formula & space group & system & theory & calculated bandgap energy [eV] & measured \\
\hline
GeSi3O8 & Cmmm & -1.6% biaxial strain in the (001) plane & TPSS & 3.98 & - \\
Mg$_6$ZnS$_7$ & R$\bar{3}$m & [0001] axis strained uniaxially by +2% & DFT (PBEsol) & 1.74 & - \\
wurtzite HgTe & P63mc & +1.5% biaxial strain in the (11-20) plane & SCAN & 0.00 & unstrained HgTe (F-43m): band gap = 0.0 eV (300 K) \\
InPbAsI2 & P-6m2 & - & rVV10 & 0.00 & - \\
beta-TeO$_3$ & - & under 15 GPa pressure & GW (G₀W₀@PBE) & 3.20 & TeO3 (VF3-type rhombohedral (phase I, beta-TeO3), R-3c) at ambient pressure: band gap = 3.25 eV (powder) \\
PbAl$_2$HfO$_6$ & Imm2 & - & WC & 3.07 & - \\
ordered Hg$_{0.25}$Cd$_{0.75}$S$_{0.75}$Se$_{0.25}$ & P3m1 & - & HSE06@PBE & 0.86 & - \\
ordered Hf$_{0.5}$Zr$_{0.5}$N & C2/m & -3.6% strain along the [010] axis, no transverse cell relaxation & DFT-LDA & 0.00 & - \\
RbBr$_2$I & P4/mmm & - & HSE06 hybrid DFT & 1.63 & - \\
ordered W$_{0.5}$Mo$_{0.5}$Se$_{0.5}$Te$_{1.5}$ & P3m1 & -3% biaxial strain parallel to (0001), zero out-of-plane strain & revPBE & 0.58 & - \\
Sr$_2$NbTiO$_6$ & P4/mmm & [001] axis strained uniaxially by -2% & optB86b-vdW & 0.00 & - \\
ordered Sn$_{0.1}$Si$_{0.4}$Ge$_{0.5}$ & I$\bar{4}$ & [100] axis strained uniaxially by +1% & HSE06@PBE & 1.02 & - \\